Simulation summary

| formula | symmetry | case | method | calculated energy band gap [eV] | observed |
|---|---|---|---|---|---|
| MnCo3Si4 | R3 | - | DFT-PBEsol | 0.0 | - |
| CdIn(010) surface | Cmmm | 11.8 Å slab | DFT-PBEsol | 0.0 | - |
| ordered CdSe0.2Te0.8 | R3m | - | DFT-PBEsol | 0.3 | CdSe0.2Te0.8 (alloy, F-43m): band gap = 1.43 eV (photoluminescence) |
| ordered In0.25Ga0.25Al0.5N | Pm | - | HSE06@PBE | 2.7 | - |
| SnSiO4 | Cmmm | (010) surface, 6.4 Å film | PBE0@PBE | 4.1 | - |
| ordered Sc0.75Al0.25N(11-20) surface | R-3m | 4.6 Å slab | hybrid DFT (HSE06) | 0.9 | - |
| magnesium metasilicate | C2/m | - | PBE+D3 | 4.4 | MgSiO3 (enstatite, Pbca): band gap = 8.8 eV (300 K, normal-incidence specular reflectance) |
| ordered Zr0.5Ti0.5SiO4 | P3 | - | hybrid DFT (HSE06) | 6.0 | - |
| Al3InBP5 | Cm | - | HSE06@PBE | 1.6 | - |
| HfSiC2(11-20) surface | R3m | 6.6 Å slab | HSE06@PBE | 1.6 | - |
| zincblende germanium carbide | F-43m | - | HSE06@PBE | 2.4 | - |
| InGa2P3(110) surface | Cmc21 | 7.7 Å slab | DFT (LDA) | 1.7 | - |